DFT results

MgTe, (10-10) slab, about 7 Å thick, with S for the outermost Te by PBE+D3(BJ) → E$_{vac}$ − E$_{VBM}$ 5.6 eV
Ga2AlAs3 [Imm2], (010) surface, 12.2 Å film by PBE0@PBE → E$_{vac}$ − E$_{VBM}$ 5.8 eV
TaNSe(010) surface [P2$_{1}$/c], 8.6 Å film by PBEsol → E$_{vac}$ − E$_{VBM}$ 5.9 eV
A-type La$_{2}$O$_{3}$(0001) surface, 12.4 Å film by vdW-DF2 → E$_{vac}$ − E$_{VBM}$ 5.9 eV
TiGaCl$_{6}$, neutral Va$_{\mathrm{Ti}}$ in a sheet, 32-atom cell by HSE06 → E$_{vac}$ − E$_{VBM}$ 8.6 eV
LiSi$_{2}$N$_{3}$(110) surface [Cmc2$_{1}$], 4.6 Å film by HSE06@PBE → E$_{vac}$ − E$_{VBM}$ 6.1 eV
Pb7S6Se [C2/m], (100) surface, 8.6 Å film by r2SCAN+rVV10 → E$_{vac}$ − E$_{VBM}$ 4.8 eV
3R-LaCuO$_{2}$(10-10) surface, 6.7 Å film by HSE06 → E$_{vac}$ − E$_{VBM}$ 5.1 eV
zinc-blende GaN [F-43m], (110) surface, 9.6 Å film by HSE06@PBE (remark: doubtful: the step to a band edge, which was taken from another method's bands, may not hold here) → E$_{vac}$ − E$_{VBM}$ 6.6 eV; vs experiment: GaN (P63mc): ionisation energy 7.5 eV (p-type; sum of electron affinity and band gap)
Sn$_{3}$SSe$_{5}$, atomically thin sheet by PBEsol (remark: doubtful) → E$_{vac}$ − E$_{VBM}$ 6.1 eV
NaCl-type NaI(110) surface, 6.8 Å film by PBE+D3(BJ) → E$_{vac}$ − E$_{VBM}$ 5.4 eV; vs experiment: NaI (Fm-3m): ionisation energy 7.26 eV (photoelectric threshold)
Ga3AlAs4 [P3m1], (11-20) surface, 4.0 Å film by LDA → E$_{vac}$ − E$_{VBM}$ 5.6 eV
BaSrO$_{2}$, (11-20) slab, about 8 Å thick ({110} on the underlying cubic axes) by HSE06@PBE → E$_{vac}$ − E$_{VBM}$ 4.1 eV
In$_{4}$Te$_{2}$SeS [Pm], atomically thin sheet, 2 layers by r2SCAN+SOC → E$_{vac}$ − E$_{VBM}$ 5.5 eV
GaS [R-3m], sheet, 1 layer by LDA → E$_{vac}$ − E$_{VBM}$ 6.5 eV; vs experiment: GaS (P63/mmc): ionisation energy 6.5 eV (ultraviolet photoemission in ultrahigh vacuum)
LaScTe3 [P3m1], sheet, 1 layer by LDA (remark: doubtful) → E$_{vac}$ − E$_{VBM}$ 5.2 eV
wurtzite CdSe(11-20) surface, 8.6 Å film by HSE06@PBE → E$_{vac}$ − E$_{VBM}$ 6.4 eV; vs experiment: CdSe (wurtzite, P63mc): ionisation energy 6.62 eV (photothreshold)
delafossite CuYO$_{2}$(11-20) surface [R-3m], 7.0 Å film by PBEsol → E$_{vac}$ − E$_{VBM}$ 4.0 eV
GaBP$_{2}$(11-20) surface [R3m], 3.5 Å film by r2SCAN → E$_{vac}$ − E$_{VBM}$ 5.9 eV
GaAl2PAs2 [Imm2], (010) surface, 6.0 Å film by HSE06@PBE → E$_{vac}$ − E$_{VBM}$ 5.8 eV
Ga$_{3}$As$_{2}$Sb(010) surface [Cc], 3.6 Å film by BLYP → E$_{vac}$ − E$_{VBM}$ 4.7 eV
wurtzite AlP(11-20) surface [P6$_{3}$mc], 7.7 Å film by PBEsol → E$_{vac}$ − E$_{VBM}$ 5.9 eV
Cd$_{2}$ZnS$_{3}$(11-20) surface [P3m1], 6.1 Å film by PBE → E$_{vac}$ − E$_{VBM}$ 6.0 eV
K$_{2}$PtS$_{2}$(010) surface [Immm], 13.7 Å film by LDA → E$_{vac}$ − E$_{VBM}$ 4.2 eV
β-ZrNCl, atomically thin sheet, 2 layers by LDA → E$_{vac}$ − E$_{VBM}$ 6.8 eV
Al$_{2}$SiO$_{5}$(001) surface [Cmcm], 9.1 Å film by PBE → E$_{vac}$ − E$_{VBM}$ 7.9 eV
β-Si$_{3}$N$_{4}$(0001) surface, 5.9 Å film by PBE → E$_{vac}$ − E$_{VBM}$ 6.1 eV
HfPtSe$_{4}$, atomically thin sheet by PBE → E$_{vac}$ − E$_{VBM}$ 5.5 eV
Ge$_{2}$SSe [Pmc2$_{1}$], atomically thin sheet, 3 layers by r2SCAN (remark: doubtful) → E$_{vac}$ − E$_{VBM}$ 4.7 eV; vs experiment: Ge2SSe (alloy, Pnma): ionisation energy 5.6 eV (XPS)
PbSnSeTe(11-20) surface [R3m], 4.4 Å film by PBEsol → E$_{vac}$ − E$_{VBM}$ 4.7 eV
Ge$_{2}$Si(100) surface [Imma], 4.0 Å film, hydrogen-capped by r2SCAN → E$_{vac}$ − E$_{VBM}$ 5.1 eV
zinc-blende HgTe(110) surface, 9.2 Å film by PBEsol → E$_{vac}$ − E$_{VBM}$ 4.9 eV; vs experiment: HgTe (F-43m): ionisation energy 5.5 eV (photoelectric threshold)